Calculated properties

crystal; symmetry; system; theory; remark; volume [Å³/atom]; measured
HgTe; P3221; -; LDA; doubtful: it relaxed to a cell whose proportions differ from the given one's by over 8%; 26.6; HgTe (F-43m): volume = 34.01 Å³/atom (diffraction)
Zr2TiPb3O9; Cmmm, No. 65; external pressure of 12 GPa; PBEsol; -; 12.7; -
SnHfSr2O6; P4/mmm, No. 123; external pressure of 2 GPa; PBE; -; 13.9; -
CeNO4; Cmcm, No. 63; -; PBE; -; 17.0; -
KLaTi2O6; P4/mmm; -; SevenNet-0 (machine-learned potential); -; 12.2; -
Sn3SiGe4; P-43m, No. 215; biaxially strained by -2.4% in the (001) plane; PBEsol; -; 25.8; -
chromium disilicide; P6_422, No. 181; +2.4% uniaxial deformation along [0001]; LDA; -; 11.6; unstrained CrSi2 (P6422): volume = 12.02 Å³/atom (diffraction)
MnP-type nickel monosilicide; -; -; PET-MAD-S 1.6 (machine-learned potential); -; 11.9; volume = 12.10 Å³/atom (diffraction)
rock-salt calcium selenide; Fm-3m, No. 225; -; PET-MAD-S 1.6 (machine-learned potential); -; 26.2; -
h-magnesium oxide; -; -; TPSS; -; 11.2; MgO (Fm-3m): volume = 9.33 Å³/atom (298 K, diffraction)
8H-silicon carbide; -; -1.5% uniaxial deformation along [11-20]; GFN1-xTB (tight binding); -; 11.2; unstrained SiC (8-layer polytype, P63mc): volume = 10.34 Å³/atom (diffraction)
tellurium dibromide; P4_2/mnm, No. 136; external pressure of 2 GPa; rev-vdW-DF2; -; 35.6; -
palladium sulfide; P6_3/mmc, No. 194; -; PBEsol; -; 15.7; PdS (P42/m): volume = 17.07 Å³/atom (diffraction)
Gd2GeSi; Amm2, No. 38; biaxially strained by -0.8% in the (001) plane; PET-OMat-S (machine-learned potential); -; 22.9; -
double perovskite BiYBa2O6; -; external pressure of 2.5 GPa; PET-MAD-S 1.6+D3(BJ) (machine-learned potential); -; 15.5; BiYBa2O6 (Fm-3m) at ambient pressure: volume = 15.73 Å³/atom (diffraction)
Sn2O; I4_1/amd, No. 141; -; PBEsol; -; 19.2; -